Simulation summary

NbCa$_3$O$_4$ (space group P2/c, no. 13) (using the Ca$_3$VO$_4$ cell parameters) was studied in DFT-HSE06, where its near-Fermi-level density of states (DOS, window half-width ≈ 0.4 eV) equals 0.118 states/eV per atom.
Within SevenNet-0 (machine-learned potential), PbZrMgO$_5$ (space group P-1, no. 2) is found to have a bulk modulus of 121 GPa.
Al$_2$GaGe (space group R3m, no. 160) was studied in r²SCAN+SOC, where its near-Fermi-level density of states (DOS, window half-width ≈ 0.2 eV) equals 0.236 states/eV per atom and its Fermi velocity averaged over the Fermi surface equals 11.14 10⁵ m/s.
Within PBEsol+U+D3(BJ), BiMg$_2$SbO$_6$ (space group R-3, no. 148) (remark: without LO-TO splitting) is found to have a top zone-centre optical mode of 688 cm-1.
ordered ZrS$_{1.5}$Se$_{0.5}$ (space group P3m1, no. 156) was studied in rev-vdW-DF2, where its V/N equals 23 A^3/atom.
Within DFT-PBEsol, Be$_3$Mg$_3$Se$_4$Te$_2$ (space group P3m1, no. 156) (remark: doubtful) is found to have a static dielectric constant κ of 9.
ScV3B8 (space group P6/mmm) was studied in DFT-PBEsol, where its near-Fermi-level density of states (DOS, window half-width ≈ 0.4 eV) equals 0.298 states/eV per atom, its Hill-averaged shear modulus G$_H$ equals 253.2 GPa, its Young's modulus E in the Hill approximation equals 578.7 GPa, its C$_{11}$ equals 662.2 GPa, its C$_{12}$ equals 95.29 GPa and its C$_{13}$ equals 115.0 GPa.
Nb$_2$TiYGe$_2$ (space group P4mm, no. 99) was studied in PET-MAD-S 1.6 (machine-learned potential), where its formation energy equals -0.6 eV atom⁻¹.
Within SevenNet-l3i5 (machine-learned potential), SnNa$_2$TeO$_6$ (space group R3, no. 146) (remark: without LO-TO splitting) is found to have a top zone-centre optical mode of 645 cm-1.
Within GAM, ZnRbAs (space group P6$_3$/mmc, no. 194) is found to have a formation energy of -0.3 eV atom⁻¹.
ZnTe (space group F-43m, no. 216) (under +4.5% shear between [001] and [110]) was studied in DFT-r2SCAN, where its frequency of the lowest Γ-point optical mode (negative values denote imaginary frequencies) equals 171.3 cm-1, its ⟨ε$_∞$⟩ equals 7.878 and its isotropically averaged refractive index n(λ → ∞) equals 2.807. When unstrained ZnTe (cubic, F-43m) is measured, the refractive index is 2.719 (at 2000 nm). When unstrained ZnTe (sphalerite, F-43m) is measured, the electronic permittivity is 7.28.
K$_2$TeI$_4$ (space group I4/mmm, no. 139) was studied in RPA@r²SCAN, where its formation energy equals -1.1 eV atom⁻¹.
Within DFT (LDA), Sr$_2$SiO$_4$ (space group Fddd, no. 70) is found to have a V/N of 15 A^3/atom.
Within DFT-PBEsol, CaCsH$_2$F (space group P4/mmm, no. 123) is found to have a hole conductivity effective mass (directional harmonic mean) of 0.669 m_0, a Hill-averaged shear modulus G$_H$ of 23.62 GPa, a Young's modulus E in the Hill approximation of 57.04 GPa, a C$_{11}$ of 56.13 GPa and a C$_{12}$ of 10.21 GPa.
ordered Ba$_{0.5}$Sr$_{0.25}$Ca$_{0.25}$O (space group P2/m, no. 10) was studied in TASK, where its computed energy band gap equals 3.8 eV.
Within DFT-PBEsol, RhNbSb (space group F-43m, no. 216) (remark: without LO-TO splitting) is found to have a top zone-centre optical mode of 215 cm-1.
Within DFT-r2SCAN, GeC (space group R-3m, no. 166) (biaxial ε$_∥$ = -1%, (0001) plane) is found to have a lattice constant a of 3.196 Å, a cell length c of 16.42 Å, a density ρ of 5.805 g cm⁻³, a ⟨d$_{NN}$⟩ of 1.778 Å, a distance from germanium to the closest atom in its first coordination shell of 1.982 Å and a distance from germanium to the furthest atom in its first coordination sphere of 1.982 Å.
Within rVV10, ordered Hf$_{0.6}$Zr$_{0.4}$S$_{1.2}$Se$_{0.8}$ (space group P3m1, no. 156) (at a pressure of 1 GPa) is found to have a frequency of the lowest Γ-point optical mode (negative values denote imaginary frequencies) of 15.23 cm-1.
Within Tersoff (force field), SiGe (space group Imm2) (-2.4% biaxial strain in the (001) plane, other dimensions held) is found to have an E(ε) − E(0) of 17.33 meV/atom and a ⟨σ$_∥$⟩ (tension positive) of -5.359 GPa.
AgCNS (space group C2/c, no. 15) was studied in DFT-r2SCAN (remark: doubtful: it relaxed to a cell whose proportions differ from the given one's by over 8%; without LO-TO splitting), where its top zone-centre optical mode equals 2184 cm-1. In experiments on AgCNS (C2/c), the highest zone-centre phonon is 2150 cm⁻¹ (powder, Raman).
Within DD-RSH-CAM, TeO$_3$ (space group Pnna, no. 52) is found to have a computed minimum direct energy gap of 4.843 eV.
Within DFT-HSE06, ZnAuYLa (space group P4mm, no. 99) is found to have a Debye temperature from elastic constants of 212.9 K.
Within DFT (LDA), PbCd$_3$Se$_4$ (space group R3m, no. 160) (remark: without LO-TO splitting) is found to have a top zone-centre optical mode of 199 cm-1.
Within revM11, RbLiCdTe2 (space group I-4m2) (on the lattice of RbLiMgTe2) is found to have a computed energy band gap of 6.2 eV.
Within RS-DDH, Ga$_2$MgTe$_3$Se (space group P1, no. 1) is found to have a computed energy band gap of 2.3 eV.
Within HISS+SOC, In$_2$BaO$_4$ (space group I4$_1$/amd, no. 141) (remark: without LO-TO splitting) is found to have a top zone-centre optical mode of 633 cm-1.
Within HSE12, AlIr$_2$Sr$_2$Si (space group P4mm, no. 99) (biaxial ε$_∥$ = -1.5%, (001) plane) is found to have a computed energy band gap of 0.0 eV.
Within DFT-HSE06, SrPtSi3 (space group Fmm2) is found to have a computed energy band gap of 0.0 eV.
Within sX-LDA, ordered Mg$_{0.875}$Zn$_{0.125}$O (space group R-3m, no. 166) is found to have a computed minimum direct energy gap of 5.366 eV.
NbAg$_3$S$_4$ (space group I-43m, no. 217) was studied in DFT-r2SCAN, where its V/N equals 20 A^3/atom.
SnGaAgO$_4$ (space group I-4, no. 82) was studied in DFT-r2SCAN, where its formation energy equals -1.3 eV atom⁻¹.
Within DFT-r2SCAN, Al$_2$SSe$_2$ (space group Cm, no. 8) is found to have a CBM effective mass of 0.40 m_0.